Y2NpPuO8 (P-1, no. 2)
functional: r2SCAN+U
E_form: -3.56 eV/atom

CsK2CeF6 (R3)
functional: r2SCAN+U
E_form: -3.53 eV/atom

ThNbC2 (Pnma, no. 62)
functional: r2SCAN
E_form: -0.55 eV/atom

V2NiP3 (C2/m, no. 12)
functional: r2SCAN
E_form: -0.73 eV/atom

Sr3RhIn3Ge2 (P-62m)
functional: r2SCAN
E_form: -0.61 eV/atom

sodium uranate(V) (NaUO3) (R3c, no. 161)
functional: r2SCAN+U
E_form: -3.11 eV/atom
measured: NaUO3 (Pnma): formation enthalpy -1496 kJ/mol, or -3.101 eV/atom (298.15 K, solution calorimetry)

LiTiO2 (Fddd, no. 70)
functional: r2SCAN+U
E_form: -2.85 eV/atom

Cs2ThBrCl5 (I4mm, no. 107)
functional: r2SCAN+rVV10
E_form: -2.46 eV/atom

TlCu2BrCl2 (P21/m, no. 11)
functional: r2SCAN+rVV10
E_form: -0.72 eV/atom

YTaCo2Sb2 (Pmn21, no. 31)
functional: r2SCAN
E_form: -0.54 eV/atom

Mg7In6 (R-3m, no. 166)
functional: r2SCAN
E_form: -0.01 eV/atom

Ca2IrAl3 (P63/mmc, no. 194)
functional: r2SCAN
E_form: -0.65 eV/atom

V6FeSi (Pm-3, no. 200)
functional: r2SCAN
E_form: -0.28 eV/atom

MgRh6Ga5 (Immm, no. 71)
functional: r2SCAN
E_form: -0.77 eV/atom

Sr4PtI4 (C2/m, no. 12)
functional: r2SCAN+rVV10
E_form: -1.51 eV/atom

RbLi2MnCl6 (P1)
functional: r2SCAN+U+rVV10
E_form: -1.75 eV/atom

Sc6ON5 (C2/m)
functional: r2SCAN
E_form: -2.42 eV/atom

Ca2AgAuSb2 (Pm, no. 6)
functional: r2SCAN+rVV10
E_form: -0.81 eV/atom

Ti5C3As2 (R-3m, no. 166)
functional: r2SCAN
E_form: -1.01 eV/atom

C15H14BrN3O4 (P21, no. 4)
functional: r2SCAN+rVV10
E_form: -0.16 eV/atom

HfTi2InC (P4/mmm, no. 123)
functional: r2SCAN
E_form: -0.61 eV/atom

K3NdAs2S8 (C2/c, no. 15)
functional: r2SCAN+rVV10
E_form: -1.09 eV/atom

TaCoPd2 (Amm2, no. 38)
functional: r2SCAN
E_form: -0.25 eV/atom

Cu7Au3Al4 (C2/m, no. 12)
functional: r2SCAN
E_form: -0.18 eV/atom

Yb2Au (Pnma, no. 62)
functional: r2SCAN
E_form: -0.72 eV/atom

calcium pyroselenite (CaSe2O5) (Pbca, no. 61)
functional: r2SCAN
E_form: -1.57 eV/atom

Y2Ir5B4 (Fmmm)
functional: r2SCAN
E_form: -0.83 eV/atom

SrCu3Se3 (R-3, no. 148)
functional: r2SCAN
E_form: -0.76 eV/atom

C17H12F3NO2 (P-1, no. 2)
functional: r2SCAN+rVV10
E_form: -0.29 eV/atom

Y2FeRu5B2 (P4/mbm, no. 127)
functional: r2SCAN
E_form: -0.37 eV/atom

CuPtSnS4 (Imma, no. 74)
functional: r2SCAN
E_form: -0.42 eV/atom

Np2Tc3Si4 (P21/c, no. 14)
functional: r2SCAN
E_form: -0.65 eV/atom